tetragonal HfSe8Zr3 in P-4m2 | PBE (remark: doubtful: it includes the strain energy of another functional's geometry) | E_f: -1.06 eV per atom
BrCl2CsPb perovskite in P4/mmm | revPBE+D3(BJ) | electron band mass: 0.25 m_e
monoclinic GeNi8Si7 in Cm | r2SCAN | lattice constant a: 11.20 angstrom | b-axis lattice constant: 6.665 angstrom | length of lattice vector c: 5.174 angstrom | mass per unit volume: 6.352 g cm⁻³ | average nearest-neighbor distance ⟨dNN⟩: 2.272 angstrom | β angle of the conventional unit cell: 90.06 degrees
tetragonal Al2InN4Y in P-42m | PBEsol | elastic Debye temperature θD: 473.4 K
monoclinic Pb4SeTe5Zn2 in Pm, under uniaxial strain of -1% in the [100] direction | LDA | calculated VBM–CBM gap: 0.51 eV
platinum dioxide, sheet | LDA | conduction band minimum below the vacuum level: 5.37 eV
cubic germanium nitride in I-43d | PBEsol (remark: without LO-TO splitting) | highest Γ-point phonon frequency: 834 cm-1; vs experiment: Ge3N4 (Fd-3m): highest zone-centre phonon = 856 cm⁻¹ (powder, Raman spectroscopy)
orthorhombic Hf3O8Zr in C222 | PBEsol | E_f: -3.62 eV per atom
In2GaAsSb2 in P3m1, at 4.5 GPa | PBE | ΔV/V: -8.283 %
hexagonal titanium carbide in P63/mmc, (10-10) in-plane biaxial strain of +1% | PBEsol | length of lattice vector c: 4.294 angstrom | mass per unit volume: 4.173 g cm⁻³ | average nearest-neighbor distance ⟨dNN⟩: 2.064 angstrom | minimum distance from C to its nearest neighbors: 2.064 angstrom | longest C bond length in the first coordination shell: 2.147 angstrom | out-of-plane strain normal to (10-10): -1.170 %; vs experiment: unstrained TiC (Fm-3m): density = 4.92 g/cm³ (298 K)
monoclinic HfO6Zr2 in C2 | PBEsol (remark: doubtful) | orientationally averaged effective hole mass (harmonic average): 2.127 m_e
rhombohedral indium antimonide in R-3m | PBEsol | electronic density of states near the Fermi level (within about 0.2 eV): 0.560 states/eV per atom | Fermi velocity averaged over the Fermi surface: 12.04 10⁵ m/s
cubic AsCu4P3Zn4 in P-43m, (001) in-plane biaxial strain of +3% | r2SCAN+rVV10 | electronic density of states near the Fermi level (within about 0.4 eV): 0.073 states/eV per atom | direction-averaged in-plane stress σip (positive for tension): 2.982 GPa
hexagonal Ga2SeTe in P-6m2, ordering with P-6m2 symmetry, 30% of pairs unlike | PBEsol+D3 (remark: doubtful: it includes the strain energy of another functional's geometry) | energy difference ΔE with respect to the P3m1 arrangement having 40% dissimilar-atom pairs: 0.072 meV atom⁻¹
Mo2S3Se, sheet, biaxial strain ε∥ = -0.5% | GFN1-xTB (tight binding) | energy difference ΔE with respect to the unstrained lattice: 0.508 meV atom⁻¹ | mean normal membrane stress (tension positive): -0.528 N/m
cubic Al3InP4 in P-43m | PBE+D3 | electron band mass: 0.48 m_e